Simulation summary

According to HSE06, corrected for spin-orbit coupling, orthorhombic Sb<sub>2</sub>Se<sub>3</sub> has a theoretical smallest direct band-gap energy E<sub>g</sub>,dir of 1.45 eV. In the lab, Sb2Se3 (Pnma) shows a smallest direct gap of 1.22 eV.

According to PBE0, zincblende MgS (with r2SCAN cell and atomic positions) has a theoretical smallest direct band-gap energy E<sub>g</sub>,dir of 5.21 eV.

According to HSE06, gamma-CsPbI<sub>3</sub> (geometry: r2SCAN-rVV10) has a theoretical smallest direct band-gap energy E<sub>g</sub>,dir of 2.31 eV.

According to HSEsol, wolframite-type MgMoO<sub>4</sub> [P2/c] has a theoretical smallest direct band-gap energy E<sub>g</sub>,dir of 4.13 eV. In experiments on MgMoO4 (C2/m), the optical gap is 4.97 eV (the energy at which the edge's Urbach tails converge, from 100 to 500 K, by optical absorption, on a single crystal).

At the B3LYP level, lacunar spinel GaV<sub>4</sub>Se<sub>8</sub> [F-43m] shows a theoretical smallest direct band-gap energy E<sub>g</sub>,dir of 1.29 eV. As measured, it has a band gap of 0.17 eV (cubic lacunar spinel, single crystal, 300 K, infrared reflectivity).

According to CAM-B3LYP, α-Al<sub>2</sub>O<sub>3</sub> [R-3c] (with r2SCAN cell and atomic positions) has a theoretical smallest direct band-gap energy E<sub>g</sub>,dir of 11.58 eV. Experiment gives Al2O3 (R-3c) a band gap of 8.7 eV (α, single crystal).

According to DD-RSH-CAM with spin-orbit coupling, cubic BaZrO<sub>3</sub> [Pm-3m] (with r2SCAN cell and atomic positions) has a theoretical smallest direct band-gap energy E<sub>g</sub>,dir of 6.09 eV. When BaZrO3 (Pm-3m) is measured, the smallest direct gap is 4.89 eV (cubic perovskite, UV-visible transmittance).

According to HSE06, wulfenite (PbMoO4) [I41/a] has a theoretical smallest direct band-gap energy E<sub>g</sub>,dir of 4.13 eV.

At the G0W0@HSE06 level, MgO [Fm-3m] (on the r2SCAN structure) shows a theoretical smallest direct band-gap energy E<sub>g</sub>,dir of 8.48 eV. Experimentally, it has a band gap of 7.8 eV (rock-salt, approximate).

At the r2SCANh level, KB<sub>3</sub>O<sub>5</sub> [P2<sub>1</sub>/c] shows a theoretical smallest direct band-gap energy E<sub>g</sub>,dir of 6.76 eV.

According to an optimally tuned hybrid with spin-orbit coupling, monoclinic GaTe [C2/m] (geometry: r2SCAN-rVV10) has a theoretical smallest direct band-gap energy E<sub>g</sub>,dir of 1.84 eV. Experiment gives it a band gap of 1.66 eV (298 K).

According to RPBE, zinc-blende ZnS has a theoretical smallest direct band-gap energy E<sub>g</sub>,dir of 2.03 eV. Experimentally, ZnS (F-43m) has a band gap of 3.68 eV (cubic, 298 K).

According to LDA, Na2ZnSn2S6 [Fdd2] has a theoretical smallest direct band-gap energy E<sub>g</sub>,dir of 1.63 eV. As measured, it has a band gap of 2.71 eV (orthorhombic).

According to HSE06 with spin-orbit coupling, tetragonal CsAuI<sub>3</sub> perovskite (geometry: r2SCAN-rVV10) has a theoretical smallest direct band-gap energy E<sub>g</sub>,dir of 0.76 eV. In the lab, it shows a band gap of 1.06 eV (powder, optical absorption edge).

At the rVV10 level, CsIO<sub>3</sub> [R3m] shows a theoretical smallest direct band-gap energy E<sub>g</sub>,dir of 2.70 eV. As measured, it has a band gap of 4.2 eV (powder).

At the r2SCAN+D4 level, marcasite-type FeSe<sub>2</sub> shows a theoretical smallest direct band-gap energy E<sub>g</sub>,dir of 1.33 eV.